Calculated properties

Formula & Symmetry & System & Theory & Result & expt. \\
\hline
Y2CoVN4 & C2, no. 5 & - & r2SCAN meta-GGA & maximum magnetic moment on an individual atom 1.72 Bohr magnetons; saturation magnetisation μ_0M_s 0.00 T; ferromagnetic stabilization energy relative to the lowest competing magnetic order -44 meV per magnetic atom & - \\
CrGe2 & P4/mmm, no. 123 & - & r2SCAN meta-GGA & ρ 6.98 g/cc; atomization energy per atom 3.65 eV/atom; density of states at the Fermi energy 0.211 per eV per atom & - \\
RhZn3As3 & P21, no. 4 & - & r2SCAN+rVV10 & theoretical energy gap 0.00 eV & - \\
Y2FeMoO6 & P21/c, no. 14 & - & r2SCAN+U & theoretical energy gap 0.99 eV & - \\
La2MoO6 & R-3 & - & r2SCAN meta-GGA & ρ 6.10 g/cc; ΔE vs. competing phases 158 meV atom⁻¹; atomization energy per atom 6.41 eV/atom & - \\
V2CoRuGeAs & P21/m, no. 11 & - & r2SCAN meta-GGA & shear modulus 88 GPa; Young's modulus 226 GPa & - \\
MnPdF6 & R-3, no. 148 & - & r2SCAN+U & E_f -2.14 eV/atom & - \\
AlGe5 & P-1, no. 2 & - & r2SCAN meta-GGA & E_f 0.07 eV/atom & - \\
ordered TlSe0.5S0.5 & P4/mbm, no. 127 & - & HSE06+D3 & total magnetic moment per atom 0.00 μB/atom & - \\
CuAuVO5 & C2/m, no. 12 & - & r2SCAN+U & E_f -1.26 eV/atom & - \\
Ag2BiIO6 & P-1 & - & r2SCAN+rVV10 & atomic volume 13.8 A^3/atom & - \\
LiNbO3-type nickel(II) titanate & - & - & r2SCAN+U & maximum magnetic moment on an individual atom 1.67 Bohr magnetons; saturation magnetisation μ_0M_s 0.00 T; ferromagnetic stabilization energy relative to the lowest competing magnetic order -7.1 meV per magnetic atom & NiTiO3 (R-3): ordered moment = 2.25 μB (powder, for Ni, neutron diffraction), saturation moment per atom = 0.446 μB (in a saturating field, 1.5 K, pulsed-field magnetisation) \\
monoclinic yttria & C2/m, no. 12 & spin-restricted & r2SCAN meta-GGA & ρ 5.45 g/cc; atomization energy per atom 7.19 eV/atom & Y2O3 (cubic, Ia-3): cohesive energy = 7.2726 eV per atom (0 K); Y2O3 (monoclinic, C2/m): density = 5.43 g/cm³ \\
Rb2CoO3 & Cmce, no. 64 & - & HSE06 hybrid DFT & total magnetic moment per atom 0.00 μB/atom & - \\
RbK2Na6Sb3 & P-3m1 & - & an optimally tuned hybrid with spin-orbit coupling & theoretical energy gap 1.81 eV & - \\
InGeTe3 & P-31m & - & r2SCAN+rVV10 & shear modulus 15 GPa; Young's modulus 39 GPa & - \\